- SrHgSn in No. 186: r2SCAN+rVV10 total magnetic moment per atom 0.00 Bohr magnetons per atom
- Mg2Ir6B in Fm-3m, (100) surface: r2SCAN meta-GGA vacuum work function 4.04 eV
- foordite (SnNb<sub>2</sub>O<sub>6</sub>): HSE06 hybrid DFT theoretical direct band gap 2.63 eV
- (010)-oriented orthorhombic Ba<sub>2</sub>SiO<sub>4</sub> surface in No. 62: r2SCAN meta-GGA surface energy per unit area 0.81 J/m2
- MgPt<sub>5</sub>P in No. 123: r2SCAN, quasi-harmonic to first order mean linear thermal expansion coefficient at room temperature from r2SCAN 9.7 ppm/K, linear thermal expansivity α averaged from 300 K to 1000 K using the r2SCAN meta-GGA 10.1 ppm/K, r2SCAN Grüneisen parameter γ at room temperature 2.40, r2SCAN thermal pressure coefficient at room temperature 6.19 MPa/K
- (10-11)-oriented LaPtIn surface in No. 189: r2SCAN meta-GGA surface energy per unit area 1.12 J/m2
- zinc-blende CaTe: r2SCAN meta-GGA ε<sub>∞</sub> (r2SCAN) 3.94
- LuAsO4 in I41/a: r2SCAN meta-GGA density 7.76 g cm⁻³, formation energy with respect to competing phases 8 meV/atom, cohesive energy per atom 5.67 eV per atom
- YCrO<sub>4</sub>F in No. 12: r2SCAN+U rigidity modulus 28 GPa, Young's modulus of elasticity 75 GPa
- Sc<sub>2</sub>WC<sub>2</sub> in No. 12: r2SCAN meta-GGA density 7.15 g cm⁻³, formation energy with respect to competing phases 84 meV/atom, cohesive energy per atom 6.74 eV per atom, density of states at the Fermi level 0.40 per eV per atom
- LuWO<sub>4</sub> in No. 2: r2SCAN+U, of the electrons alone, at long wavelengths birefringence magnitude 0.502, real part of the refractive index 2.371
- ThRu<sub>2</sub>Si<sub>2</sub> in No. 139: rev-vdW-DF2 density 9.45 g cm⁻³, formation energy with respect to competing phases -142 meV/atom, density of states at the Fermi level 0.50 per eV per atom
- ordered Hf<sub>0.5</sub>Zr<sub>0.5</sub>C in No. 123: r2SCAN+rVV10 K<sub>0</sub> 242 GPa
- Zn<sub>4</sub>B<sub>6</sub>O<sub>12</sub>Se in No. 217: r2SCAN meta-GGA atomic volume 9.8 Å³/atom [lab value: volume = 9.86 Å³/atom (200 K, diffraction)]
- Zr<sub>3</sub>Bi in No. 82: r2SCAN meta-GGA density 8.29 g cm⁻³, formation energy with respect to competing phases -11 meV/atom, cohesive energy per atom 5.15 eV per atom, density of states at the Fermi level 0.59 per eV per atom
- La<sub>7</sub>Se<sub>8</sub> in No. 225: r2SCAN+rVV10 total magnetic moment per atom 0.00 Bohr magnetons per atom
- BaNi<sub>2</sub>P<sub>2</sub> in No. 139: anisotropic Eliashberg theory in r2SCAN T<sub>c</sub> (anisotropic Eliashberg, r2SCAN, any SOC correction included) 3.7 K
- CaBi3 in Pm-3m: Eliashberg theory (on r2SCAN's linear response, with PBEsol's spin-orbit correction) clean-limit coherence length (r2SCAN, with any SOC correction) 66 nm, electron–phonon coupling constant times mean square phonon energy 52.8 meV², ω<sub>log</sub> (r2SCAN, with any SOC correction) 4.8 meV
- Er<sub>2</sub>Rh<sub>12</sub>Ge<sub>7</sub> in No. 174: r2SCAN meta-GGA mean interband contribution to Im ε between 800 and 2500 nm 46.8, mean absorption cross section per unit volume of a small sphere in water at wavelengths from 700 to 1350 nm 4.1 μm² per μm³, mean absorption cross section per unit volume of a small sphere in water at wavelengths from 400 to 700 nm 16.3 μm² per μm³
- Sc<sub>5</sub>GeS<sub>4</sub> in No. 87: r2SCAN meta-GGA K<sub>0</sub> 98 GPa
- Ag2HgSiS4 in I-42m: HSE06 hybrid DFT theoretical direct band gap 1.74 eV, density 5.26 g cm⁻³, formation energy with respect to competing phases 11 meV/atom
- ilmenite-type MnSnO<sub>3</sub>: r2SCAN+U atomic volume 12.1 Å³/atom [lab value: volume = 12.02 Å³/atom (diffraction)]
- Sr<sub>3</sub>Nb<sub>2</sub>O<sub>8</sub> in No. 166: HSE06 hybrid DFT theoretical band gap 5.82 eV
- GdAgTe<sub>2</sub> in No. 113: r2SCAN meta-GGA maximum atomic magnetic moment μ<sub>max</sub> 7.02 μ_B, net magnetization 0.00 T, energy advantage of parallel spin alignment over the best alternative arrangement -1 meV per magnetic atom